compound & space group & system & method & average volume per atom [Å³ per atom] & measured \\
\hline
Cs2LiAlCl6 & Fm-3m & at 1 GPa & r2SCAN+D4 & 24.5 & - \\
Nb₂MnVPt₄ & Cmmm & - & SevenNet-l3i5 (machine-learned potential) & 15.5 & - \\
K₄GaBr₅ & I4 & - & PET-MAD-S 1.6 (machine-learned potential) & 35.6 & - \\
cubic titanium carbide & - & +2% axial strain in the [111] direction & DFT (r2SCAN) & 10.2 & unstrained TiC (Fm-3m): volume = 10.13 Å³/atom (diffraction) \\